Calculated properties

Within r²SCAN+rVV10, InSiSe3 in R-3 is found to have an ε(0) of 13.
Within HSE06, AgCd₂AlS₄ in #121 is found to have an atomic volume of 23 Å³/atom.
Sr₂GeSe₄ in #40 was studied in HSE06, where its calculated minimum direct band gap equals 2.70 eV. In experiments on it, the band gap is 2.0 eV (optical).
Ti₃B₃N in #63 was studied in r²SCAN+rVV10, where its density equals 4.81 g/cc, its ΔE vs. competing phases equals 19 meV/atom, its E_coh equals 6.81 eV per atom and its N(EF) equals 0.28 per eV per atom.
Within r²SCAN+rVV10, ZnSnF₄ in #36 is found to have a density of 5.17 g/cc, a ΔE vs. competing phases of 21 meV/atom and an E_coh of 3.96 eV per atom.
Within r2SCAN, monoclinic Cu₂SiS₃ in #9 is found to have an optical dielectric constant calculated with r2SCAN of 7.91.
Pt₇Sn in #225 was studied in r2SCAN, where its enthalpy of formation equals -0.2 eV per atom.
Within Boltzmann equation in r²SCAN+rVV10, with Ga's mass set to 114.8, Ga₂TeS₂ in #109 (temperature: 300, mass of: Ga, mass: 114.8) is found to have a relative coherence contribution to the lattice thermal conductivity at room temperature (BTE, r2SCAN, one element's mass changed) of 1.81 %, a 4-phonon to total scattering rate ratio τ_4ph⁻¹/τ_tot⁻¹ for heat-carrying modes with one element's mass rescaled (phonon BTE, r2SCAN, 300 K) of 11.7 %, a κ-weighted median phonon MFP at room temperature with mass substitution on one element (Boltzmann transport, r2SCAN meta-GGA) of 128.0 nm, a lattice thermal conductivity along the a axis at room temperature from the Boltzmann transport equation in r2SCAN with the atomic mass of one element changed of 4.24 W/(m K), a r2SCAN lattice thermal conductivity κ_lat in the b direction at room temperature from the Boltzmann transport equation with one element's mass altered of 4.24 W/(m K) and a c-axis lattice thermal conductivity at room temperature from the Boltzmann transport equation in r2SCAN with the atomic mass of one element altered of 4.38 W/(m K).
Within AMSET without the carriers' screening of phonons (r²SCAN's bands fitted to HSE06's, with spin-orbit coupling), zinc-blende CdSe in F-43m is found to have a relative contribution of polar optical phonons to electron scattering in the pure crystal at 900 K of 95 %, an AMSET peak σS² along the most favourable axis divided by σS² along the least favourable axis at equal n-type doping and 900 K of 1.0, an AMSET power factor at 900 K and optimal electron doping along the most favourable axis of 4.6 μW/(cm K²), an electrical conductivity σ calculated with AMSET for 10¹⁹ cm⁻³ electron doping at 900 K of 132 S/cm and a μe (n = 10¹⁹ cm⁻³, 900 K, AMSET) of 83 cm² V⁻¹ s⁻¹.
Within r2SCAN, Na₃InO₃ in #2 is found to have an enthalpy of formation of -1.6 eV per atom.
Within r2SCAN, K₂Zn₆O₇ in #58 is found to have an incompressibility of 98 GPa.
Sr₂AlNbO₆ in #225 was studied in r²SCAN0 (remark: without LO-TO splitting), where its highest Γ-point phonon frequency equals 885 cm^-1.
SrY₂O₂ in #139 was studied in PBEsol, where its atomic volume equals 27 Å³/atom.
Within strained cells' levels (r²SCAN, without spin-orbit coupling), Ag₂CdGeS₄ in #31 (temperature: 600, bands: hse06, carriers: electrons, doping: 19) is found to have a conduction-band deformation potential of 4.9 eV.
Within r2SCAN, Ba₄SnSb (213) in #141 is found to have a surface energy γ of 0.4 J m-2.
Within Boltzmann equation in r²SCAN, with Ca's mass set to 87.6, CaAs₂O₆ in #162 (temperature: 300, mass of: Ca, mass: 87.6) is found to have a relative coherence contribution to the lattice thermal conductivity at room temperature (BTE, r2SCAN, one element's mass changed) of 2.04 %, a 4-phonon to total scattering rate ratio τ_4ph⁻¹/τ_tot⁻¹ for heat-carrying modes with one element's mass rescaled (phonon BTE, r2SCAN, 300 K) of 4.6 %, a κ-weighted median phonon MFP at room temperature with mass substitution on one element (Boltzmann transport, r2SCAN meta-GGA) of 35.2 nm, a lattice thermal conductivity along the a axis at room temperature from the Boltzmann transport equation in r2SCAN with the atomic mass of one element changed of 18.22 W/(m K), a r2SCAN lattice thermal conductivity κ_lat in the b direction at room temperature from the Boltzmann transport equation with one element's mass altered of 18.22 W/(m K) and a c-axis lattice thermal conductivity at room temperature from the Boltzmann transport equation in r2SCAN with the atomic mass of one element altered of 8.03 W/(m K).
Within r2SCAN, Ti₃GeN (150) in #63 is found to have a surface energy γ of 2.1 J m-2.
Within r²SCAN+rVV10, CsCdIn₃ in #107 is found to have a net magnetic moment μ of 0.0 Bohr magnetons per atom.
Within r²SCAN+rVV10, Hf2MoCr3 in R-3m is found to have an enthalpy of formation of 0.0 eV per atom.
Within r²SCAN+rVV10, Rb₂SiAs₂ in #72 is found to have a max. principal κL (300 K, BTE, r2SCAN) of 2.60 W/(m K).
Ca3Ni4B4N3 in I4/mmm was studied in r2SCAN, where its calculated electronic band gap equals 0.0 eV.
Within r2SCAN, Ti₅VFe₄ in #123 is found to have an enthalpy of formation of -0.2 eV per atom.
Within PBEsol+U, on the structure from r²SCAN+U, of the electrons alone, at long wavelengths, Zn₂CoTeO₆ in #15 is found to have a refractive index anisotropy (Δn) of 0.110 and a refractive index of 2.137.
Within r2SCAN, HfIr₂Zn in #225 is found to have an atomic volume of 15 Å³/atom.